DFT results

Task: estimate the r²SCAN result for Si4Ge3C in P-43m, no. 215.
Answer: near-Fermi-level density of states (DOS, window half-width ≈ 0.4 eV) 0.054 states/eV per atom and E_mix (ref. SiC and SiGe, both F-43m) 284.9 meV atom⁻¹

Q: What does WC give for a tungsten dopant on a molybdenum site (W_Mo) in HfZrMo4 in F-43m, no. 216 (doped with 6.25% tungsten)?
A: The near-Fermi-level density of states (DOS, window half-width ≈ 0.4 eV) is 0.584 states/eV per atom.

Task: estimate the PBEsol result for the (001) surface plane of NaCl-type CsBr (film 14.4 angstroms in thickness).
Answer: calculated band gap E_g 4.27 eV
In the lab, bulk CsBr (Pm-3m) shows a band gap of 7.3 eV.

Q: What does PBE give for the (100) surface of B19 TiPt in Pmma (6.9 Å film)?
A: The vacuum work function is 4.09 eV.